formula; space group; system; theory; result; experimental value
SnSiO3; Cmcm, no. 63; -; HSE; "onset energy of strong light absorption (abs. coeff. 10/μm) 0.553 eV; reflectivity at 589 nm 13.00 %; refractive index at 589 nm 0.845; Im(ñ) at 589 nm 0.694; refractive index at 193 nm 2.136; Im(ñ) at 193 nm 0.965"; -
Ba4Ga6O12S; I-43m, no. 217; on the lattice of Sr4Ga6O12S; HSE; "onset energy of strong light absorption (abs. coeff. 10/μm) 5.306 eV; reflectivity at 589 nm 7.572 %; refractive index at 589 nm 1.759; Im(ñ) at 589 nm 0.000; refractive index at 193 nm 1.928; Im(ñ) at 193 nm 0.411"; -
matlockite-type bismuthyl bromide; -; -4.5% biaxial strain in the (001) plane; mTASK; "onset energy of strong light absorption (abs. coeff. 10/μm) 5.153 eV; reflectivity at 589 nm 14.93 %; refractive index at 589 nm 2.259; Im(ñ) at 589 nm 0.000; refractive index at 193 nm 2.894; Im(ñ) at 193 nm 1.615"; BiOBr (layered BiOBr, P4/nmm): refractive index = 2.2 (nanostructure, at 1550 nm, in the basal plane, spectral ellipsometry)
MgSb4O8; P-1, no. 2; on the lattice of MgBi4O8; HSE; "onset energy of strong light absorption (abs. coeff. 10/μm) 3.304 eV; reflectivity at 589 nm 15.90 %; refractive index at 589 nm 2.326; Im(ñ) at 589 nm 0.000; refractive index at 193 nm 2.129; Im(ñ) at 193 nm 1.255"; -
Pb3S4; Pbam; -; HSE; "onset energy of strong light absorption (abs. coeff. 10/μm) 1.790 eV; reflectivity at 589 nm 35.82 %; refractive index at 589 nm 3.614; Im(ñ) at 589 nm 1.111; refractive index at 193 nm 1.332; Im(ñ) at 193 nm 1.956"; -
NaSeO4; P-1, no. 2; on the lattice of NaSO4; r²SCAN; "onset energy of strong light absorption (abs. coeff. 10/μm) 5.089 eV; reflectivity at 589 nm 8.180 %; refractive index at 589 nm 1.801; Im(ñ) at 589 nm 0.000; refractive index at 193 nm 1.978; Im(ñ) at 193 nm 0.594"; -
epsilon-bismuth trioxide; Pccn, no. 56; +2% uniaxial strain along [100], other dimensions held; GW (G0W0@r2SCAN); "onset energy of strong light absorption (abs. coeff. 10/μm) 4.133 eV; reflectivity at 589 nm 15.52 %; refractive index at 589 nm 2.300; Im(ñ) at 589 nm 0.000; refractive index at 193 nm 2.447; Im(ñ) at 193 nm 1.531"; unstrained Bi2O3 (monoclinic, P21/c): refractive index = 2.45 (at 589 nm, only one index listed)
KBaHgSb; F-43m, no. 216; -; HSE; "onset energy of strong light absorption (abs. coeff. 10/μm) 1.583 eV; reflectivity at 589 nm 40.13 %; refractive index at 589 nm 3.831; refractive index at 193 nm 1.725; Im(ñ) at 193 nm 1.890"; -
Sr2ZrSnO6; P4/mmm, no. 123; -; r²SCAN; "onset energy of strong light absorption (abs. coeff. 10/μm) 5.108 eV; reflectivity at 589 nm 11.54 %; refractive index at 589 nm 2.029; Im(ñ) at 589 nm 0.000; refractive index at 193 nm 2.671; Im(ñ) at 193 nm 0.970"; -
Sr2OTe; P4/nmm, no. 129; at 8 GPa; MGGAC; "onset energy of strong light absorption (abs. coeff. 10/μm) 3.707 eV; reflectivity at 589 nm 15.13 %; refractive index at 589 nm 2.273; Im(ñ) at 589 nm 0.000; refractive index at 193 nm 2.342; Im(ñ) at 193 nm 1.085"; -
Al4CO4 (aluminum tetraoxycarbide); Cmc21, no. 36; +0.5% uniaxial strain along [100]; r²SCAN; "onset energy of strong light absorption (abs. coeff. 10/μm) 5.657 eV; reflectivity at 589 nm 8.357 %; refractive index at 589 nm 1.813; Im(ñ) at 589 nm 0.000; refractive index at 193 nm 2.273; Im(ñ) at 193 nm 0.406"; unstrained Al4CO4 (orthorhombic): refractive index = 1.985 (at 589 nm, least principal value)
MgZnTiO4; Cm, no. 8; -; GGA-PBEsol; "onset energy of strong light absorption (abs. coeff. 10/μm) 3.242 eV; reflectivity at 589 nm 16.32 %; refractive index at 589 nm 2.356; Im(ñ) at 589 nm 0.000; refractive index at 193 nm 1.811; Im(ñ) at 193 nm 1.320"; -